K2O (Pnma) by DFT (r2SCAN) => atomic volume 20 Å³ per atom [observed: K2O (Fm-3m): volume 22.22 Å³/atom (diffraction)]
PdSi (P4/nmm) by DFT-PBEsol => basal-plane resistivity due to electron-phonon scattering at room temperature 14.12 μΩ cm, e-ph resistivity at room temperature (I ∥ c) 8.680 μΩ cm, λep 0.277, conduction-electron mean free path at room temperature 13.65 nm [observed: PdSi (Pnma): resistivity 20 μΩ cm]
KSc₂NbO₆ (R3) by r²SCAN+D3(BJ) => mean clamped-ion dielectric constant 4.234, directionally averaged long-wavelength refractive index 2.058, birefringence (ne − no) -0.061
V₂SSeTe₂ (R3m) by hybrid DFT (HSE06) => net magnetic moment μ 0.4 μB per atom
SrPtO3 (Cmcm) by GAM => shear modulus (VRH average) 67.20 GPa, aggregate Young's modulus Y (VRH) 172.0 GPa, Poisson's ratio (Voigt–Reuss–Hill average) 0.280, polycrystalline longitudinal elastic wave velocity vl 5.126 km/s, polycrystalline shear wave velocity 2.833 km/s
Ca₂SeTe (P4/mmm) by hybrid DFT (HSE06) => calculated Eg (direct) 2.575 eV
trigonal BaSi₂ (P3̄m1), under uniaxial strain of -1.6% in the [112̄0] direction by hybrid DFT (HSE06) => D(E) averaged from about 0.2 eV below to about 0.2 eV above EF 0.224 states/eV per atom, ⟨vF⟩ 6.233 10⁵ m/s
Ni2Te (Cmcm), +1.5% biaxial strain in the (010) plane by HSE12 => calculated bandgap energy 0.0 eV